First-principles data

According to HSEsol, alpha-AlH3 has a theoretical minimum direct energy gap of 3.179 eV. As measured, AlH3 (R-3c) has an optical gap of 3.72 eV (powder, UV-vis diffuse reflectance absorption edge).